Calculations on an arsenic-for-tin substitution (AsSn) in SnC [Pnnm] (As doping level: 6.25%) with PBE yield a density of electronic states g(E) within roughly 0.4 eV on either side of the Fermi level of 0.165 states/eV per atom.
Experimentally, Co (cubic close-packed (fcc), nanocrystalline, Fm-3m) has an ordered moment of 1.8 μB (film, 21.6 nm, for Co, 300 K, SQUID magnetometry). With LDA, we obtain for face-centered cubic Co a density of electronic states g(E) within roughly 0.4 eV on either side of the Fermi level of 1.231 states/eV per atom, a spin polarization ratio near the Fermi energy of -58.74 % and a largest local magnetic moment (spin contribution) of 1.654 μ_B.